Compound, Symmetry, System, Functional, Remark, Result, lab value
L12 Fe3Al, -, "Fe_Al^×, supercell size: 32 atoms, chemical potential limit: Fe-rich", SevenNet-l3i5 (machine-learned potential), -, formation energy 0.12 eV, -
GaAlInP3, P3m1, "(11-20) surface, 5.9 Å film", r²SCAN+D3(BJ)-ATM, -, calculated band gap Eg 0.89 eV, -
TaTiC2, R-3m, "(11-20) slab, 4.6 Å thin film", PBEsol, -, average nearest-neighbor distance ⟨dNN⟩ 2.131 Å; film thickness t from the outermost nuclear positions 3.125 Å; closest atom–atom distance 2.078 Å, -
Zn2SeTe, R3m, "(11-20) slab, 8.3 Å thin film", PBE+D3, -, electron affinity χ 3.24 eV, -
HfSTe, P3m1, "2D sheet, layer count 4", PBE+D3(BJ), -, cleavage energy 0.45 J m-2, -
hexagonal diamond Si, -, -, HSE06@PBE, -, calculated band gap Eg 0.96 eV, "band gap = 1.2 eV (4-layer polytype, optical transmission)"
Nb2AsP, Cm, "V_As^× (site 2 of 3), supercell size: 36 atoms, reference: pure elements", r2SCAN, doubtful: it includes the strain energy of another functional's geometry, formation energy 3.86 eV, -
Ge3Si3N8, C2, "Sb_Ge (site 1 of 2), substituted fraction x = 1/6", PBE, -, maximum atom-resolved spin moment 0.171 μB, -
RbO, Immm, -, HSE06@PBE, -, calculated minimum direct band gap 3.590 eV, -
AlGa2InO6, R3, "V_In^×, 40-atom supercell", PBEsol, -, mean outward displacement of first-shell atoms from the defect site 0.094 Å; maximum change in position of a host atom 0.341 Å, -
SiGe, R-3m, "(11-20) surface, 9.9 Å film, hydrogen-capped", HSE06, -, electron affinity χ 3.34 eV, -
AlInO3, Cm, -, PBEsol, doubtful, harmonic average of the effective mass of holes over crystal directions 2.967 mₑ, -
CoRh, P6_3/mmc, "(10-10) slab, 9.1 Å thin film", PBEsol, -, average DOS within approximately ±0.2 eV of the Fermi level 1.394 states/eV per atom; DOS spin polarization near EF -18.50 %; maximum atom-resolved spin moment 1.830 μB, -
tetragonal WO3, P4/nmm, "Mo_W, doped at 1 in 8, biaxially strained by -1% in the (001) plane", PBE, -, calculated largest Eg near the Fermi energy 0.508 eV; calculated HOMO-LUMO gap 0.508 eV, "undoped WO3 (γ, monoclinic I): band gap = 2.6 eV (298 K)"
PdSr2O3, Immm, "(100) slab, 7.2 Å thin film", PET-MAD-S 1.6 (machine-learned potential), -, surface formation energy 1.37 J m-2, -
ZrTi2CN2, P3m1, -, PET-OMat-S (machine-learned potential), -, formation energy per atom -1.47 eV/atom, -
Zr3GeO8, I-42m, -, r2SCAN, doubtful: it includes the strain energy of another functional's geometry, formation energy per atom -3.28 eV/atom, -
NiPtGeSi, P4mm, -, MACE-MPA-0 (machine-learned potential), -, average volume per atom 14.1 Å3/atom, -
GaInCu2O4, P-3m1, "V_Cu^×, supercell size: 32 atoms, reference: pure elements", PW91, doubtful: it includes the strain energy of another functional's geometry, formation energy 1.10 eV, -
LiHgTe, Pnma, "(100) slab, 7.8 Å thin film", r2SCAN, -, VBM depth below vacuum 4.94 eV, -
HfZrC2, P4/mmm, -, r2SCAN, -, average DOS within approximately ±0.4 eV of the Fermi level 0.132 states/eV per atom, -
VTi2Zr2N5, Imm2, "(010) slab, 4.4 Å thin film", r2SCAN, doubtful, workfunction 2.55 eV, -
Al2GaAs2P, P3m1, "P_Ga^×, supercell size: 24 atoms, reference: pure elements", optB88-vdW, doubtful: it includes the strain energy of another functional's geometry, formation energy 2.42 eV, -
TiSnS4, P2/m, "sheet, 2 layers", rVV10, -, workfunction 6.47 eV, -